BaC2O4·H2O (C2/m): calculated and measured properties

Volume: calculated: DFT-HSE06 11.97 Å³/atom; DFT-PBE 12.25 Å³/atom; r2SCAN+rVV10 11.41 Å³/atom; DFT-r2SCAN 11.7 Å³/atom; the RPA on the volume (on r2SCAN's orbitals) 11.59 Å³/atom | lab: 11.55 Å³/atom (293 K, diffraction)